| Compound | Space group | System | experiment | Theory | Remark | Result |
|---|---|---|---|---|---|---|
| eta2-AlCu | C2/m | Co substituting for Cu (site 3 of 3), 1 in 15 | - | GGA-PBEsol | - | density of electronic states g(E) within roughly 0.4 eV on either side of the Fermi level 0.230 states/eV per atom |
| SnGe3SSe3 | Pm | - | - | GGA-PBE | - | calculated maximum gap around the Fermi energy 0.772 eV; calculated energy gap between occupied and unoccupied states 0.772 eV |
| Sn3ZnO4 | Pmm2 | - | - | r2SCAN meta-GGA | doubtful: it includes the strain energy of another functional's geometry | heat of formation -1.4 eV/atom |
| NbMoCN | P63mc | (11-20) surface, 5.9 Å film | - | GGA-PBE | - | surface energy 2.8 J m⁻² |
| Ga3PAs2 | I-4m2 | - | - | MACE-MPA-0 (machine-learned potential) | - | atomic volume 23 Å³/atom |
| W2MoS3Se3 | Cm | - | - | PBE+D3(BJ) | - | average interlayer spacing 6.264 angstrom |
| SrPtAs | P63/mmc | (11-20) surface, 4.3 Å film | - | revPBE | doubtful: it includes the strain energy of another functional's geometry | surface energy 0.7 J m⁻² |
| InAu2Bi | P-6m2 | (11-20)-oriented surface, film 8.8 angstroms in thickness | - | GGA-PBE | doubtful | density of electronic states g(E) within roughly 0.2 eV on either side of the Fermi level 0.514 states/eV per atom |
| ScGaN2 | R-3m | neutral N vacancy, 28-atom cell, from the pure elements | - | PET-OMat-S (machine-learned potential) | - | energy of formation 3.1 eV |
| Co | Fm-3m | - | a = 3.55 Å (fcc (β), 293 K), density = 8.8 g/cm³ (fcc, 298 K) | GGA-PBE | - | lattice parameter a 3.526 angstrom; density ρ 8.926 g/cm3; average distance from each atom to its closest neighbor 2.494 angstrom; mean interatomic distance between cobalt and its 12 nearest neighbouring atoms 2.494 angstrom |
| CdI2-type FeBr2 | - | - | ordered moment = 3.9 μB (for Fe) | rev-vdW-DF2 | - | density of electronic states g(E) within roughly 0.2 eV on either side of the Fermi level 0.941 states/eV per atom; average electron speed at the Fermi level 1.241 10⁵ m/s; spin polarization near EF -100 %; maximum atom-resolved spin moment 3.452 Bohr magnetons |
| Bi2Sb2S3Te3 | Cm | (010) surface, 6.2 Å film | - | GGA-PBE | doubtful: the cell's symmetry or starting geometry may have kept it from a lower structure | electron affinity 4.3 eV |
| VCrAs2 | Pmc2_1 | (010)-oriented surface, film 6.2 angstroms in thickness | - | r2SCAN meta-GGA | - | average distance from each atom to its closest neighbor 2.353 angstrom; z_max − z_min of the slab's atomic positions 4.416 angstrom; separation of the closest pair of atoms 2.312 angstrom |
| ZrTiS3Se | P3m1 | P substituting for S (site 3 of 3), 1 in 12 | - | vdW-DF-cx | doubtful | net spin magnetic moment per cell 0.242 Bohr magnetons; maximum atom-resolved spin moment 0.036 Bohr magnetons |
| Ni2AuSn | - | (110) film, about 9 Å thick | - | GGA-PBE | - | WF 4.7 eV |
| AlP | Imm2 | neutral interstitial copper atom (Cu_i), 32-atom supercell at +0.8% equibiaxial strain parallel to (110), Al-rich growth conditions | - | PBE+D3 | doubtful: it includes the strain energy of another functional's geometry | energy of formation 2.2 eV |